Computed values

Q: What does PET-OMat-S (machine-learned potential) give for L12 CuAu3?
A: The volume is 16 Å³ per atom.
Measurements on it find a volume of 17.07 Å³/atom (diffraction).

Task: estimate the DFT-LDA result for GeSb2Se4 [R3m, No. 160].
Answer: volume 25 Å³ per atom

Task: estimate the GGA-PBEsol result for RbZrFeAs2 [I-4m2, No. 119] (ferromagnetic (110) sheets with alternating magnetization).
Answer: volume 25 Å³ per atom

Q: What does PBE+D3(BJ) give for GaVTe4 [P-6m2, No. 187] (remark: doubtful: the cell's symmetry or starting geometry may have kept it from a lower structure)?
A: The volume is 25 Å³ per atom.

Q: What does GGA-PBEsol give for K3AuH4O4 [Imm2, No. 44]?
A: The volume is 13 Å³ per atom.

Task: estimate the PET-OMat-S (machine-learned potential) result for BST50 [Fm-3m, No. 225].
Answer: volume 13 Å³ per atom

Task: estimate the r²SCAN+D4 result for mercurous fluoride [I4/mmm, No. 139].
Answer: volume 18 Å³ per atom
In experiments on it, the volume is 18.25 Å³/atom (diffraction).

Q: What does GGA-PBE give for ordered Hf0.25Zr0.75O2 [I-42m, No. 121] ((001) in-plane biaxial strain of +2.25%)?
A: The volume is 12 Å³ per atom.

Task: estimate the PET-OMat-S (machine-learned potential) result for zinc-blende ZnTe ((001) in-plane biaxial strain of +1%).
Answer: volume 30 Å³ per atom
In experiments on unstrained ZnTe (F-43m), the volume is 28.08 Å³/atom (diffraction).

Q: What does PBE+U give for Li2MnRhF7 [Ima2, No. 46]?
A: The volume is 13 Å³ per atom.

Q: What does PET-OMat-S (machine-learned potential) give for K2PtC2 [P-3m1]?
A: The volume is 25 Å³ per atom.

Task: estimate the optB88-vdW result for Ta2S3Se [P3m1].
Answer: volume 20 Å³ per atom